formula & symmetry & functional & remark & result & measured \\
\hline
cubic CdO (cadmium oxide) & Fm$\bar{3}$m & LDA & - & DOS within ~0.4 eV of E$_F$ 0.289 states/eV per atom; highest Gamma-point phonon wavenumber of the calculated cell 385.3 cm-1 & - \\
tetragonal PVO$_4$ & I4$_1$/amd & LDA & - & DOS within ~0.4 eV of E$_F$ 0.422 states/eV per atom; spin polarization P close to the Fermi level 99.98 %; max. atomic spin moment m$_s$ 1.808 μB & PVO4 (Cmcm): ordered moment = 0.8 μB (for V, 2 K, neutron powder diffraction) \\
CoTeO & P4/nmm & HSE12s & - & DOS within ~0.4 eV of E$_F$ 0.161 states/eV per atom; spin polarization P close to the Fermi level 24.10 %; max. atomic spin moment m$_s$ 2.689 μB & - \\
orthorhombic ZrTaMn$_2$ & Cmmm & PBEsol & doubtful: it relaxed to a cell whose proportions differ from the given one's by over 8% & DOS within ~0.4 eV of E$_F$ 0.865 states/eV per atom; spin polarization P close to the Fermi level -16.97 %; highest Gamma-point phonon wavenumber of the calculated cell 267.7 cm-1; max. atomic spin moment m$_s$ 0.280 μB & - \\